Simulation summary

Ir$_{3}$La [R$\bar{3}$m] by HSE06+D3 => total magnetic moment per atom 0.00 μ_B/atom
rhombohedral TiF$_{3}$ [R$\bar{3}$c] by r2SCAN+rVV10 => total magnetic moment per atom 0.25 μ_B/atom
tetragonal CuKF$_{3}$ [I4/mcm] by SCAN (remark: in its own antiferromagnetic order) => total magnetic moment per atom 0.00 μ_B/atom
FeDyO$_{3}$ orthoferrite by r2SCAN+D4 (remark: in its own antiferromagnetic order; 4f moments left out) => total magnetic moment per atom 0.00 μ_B/atom
PtGd [Pnma] by r2SCAN => total magnetic moment per atom 3.63 μ_B/atom [experiment: net moment 3.35 μB/atom (at 4.2 K, from the spontaneous magnetisation)]
helvite (Mn$_{4}$Be$_{3}$Si$_{3}$O$_{12}$S) by BLYP (remark: in its own antiferromagnetic order) => total magnetic moment per atom 0.00 μ_B/atom
Co$_{3}$Lu [R$\bar{3}$m] by PBEsol => total magnetic moment per atom 0.89 μ_B/atom
olivine MnLiPO$_{4}$ by PBE (remark: in its own antiferromagnetic order) => total magnetic moment per atom 0.00 μ_B/atom